Computed values

PBEsol against the same mixture predicts that Ba3Er2O6 (space group R-3c) (compare: mixture) has an energy in PBEsol above the mixture of its competing phases of 13 meV per atom.
r2SCAN meta-GGA gives tetragonal K2V4F13 (space group I4/mmm, no. 139) a largest atomic moment of 1.83 μB and a magnetisation of 0.00 T.
HSE06 hybrid DFT predicts that monoclinic lutetium tantalate (space group P2_1, no. 4) has a magnetic moment of 0.00 μB/atom.
a Pourbaix diagram (r2SCAN, with tabulated energies of ions and oxides) predicts that Cd2Sb2O7 (space group Fd-3m) has a largest share of its atoms other than O and H that dissolve or leave as gas from pH 5 to 9 and from 0.6 to 1 V of 50 %, a volume of the solids with oxygen that it turns into where it is least stable from pH 5 to 9 and from 0.6 to 1 V, over its own of 0.6, a largest driving force to decompose in water from pH 5 to 9 and from 0.6 to 1 V of 0.01 eV per atom and a log10 of its highest solubility in mol/kg from pH 5 to 9 and from 0.6 to 1 V of -5.0.
r2SCAN+rVV10 predicts that tetragonal Cs2AgPtCl6 (space group P4/mmm, no. 123) has a formation energy of -1.44 eV/atom.
r2SCAN+rVV10 predicts that ScOBr (space group Pmmn) has a formation energy of -3.08 eV/atom.
HSEsol predicts that tetragonal SrCu2P4 (space group I4/mmm, no. 139) has a density of 4.43 g/cm³ and an energy above competing phases of 105 meV/atom.
DFT (PBE) predicts that tetragonal V3Fe9Al2Si2 (space group P4mm, no. 99) has a formation energy of -0.42 eV/atom.
DFT (PBE) gives monoclinic NaMnZr2F11 (space group C2/m, no. 12) a formation energy of -3.37 eV/atom.
r2SCAN meta-GGA predicts that orthorhombic MgB4C2N2 (space group Cmce, no. 64) has a magnetic moment of 0.00 μB/atom.
HSE06 hybrid DFT predicts that tetragonal Cs2In2IBr5 (space group I4, no. 79) has a computed band gap of 1.25 eV.
r2SCAN meta-GGA predicts that tetragonal Sr2MgUO6 (space group I4/m, no. 87) has a magnetic moment of 0.00 μB/atom.
r2SCAN meta-GGA gives cubic ZrTi3H4 (space group Fm-3m, no. 225) a magnetic moment of 0.05 μB/atom.
the Bethe-Salpeter equation (on r2SCAN's bands, from HSE06's gap) predicts that rhombohedral Cs3OCl (space group R-3, no. 148) (gap: HSE06) has a photon energy of the first bright exciton (counted from HSE06's gap) of 2.09 eV.
In the lab, Ba2SiO4 (Pnma) shows a density of 5.4 g/cm³. HSE06 hybrid DFT predicts that tetragonal barium orthosilicate (space group I-42m, no. 121) has a computed least direct gap of 4.80 eV and a density of 3.97 g/cm³.
PBE0 gives monoclinic potassium tetrafluoroiodate (space group C2/m, no. 12) a volume of 21.3 Å³/atom.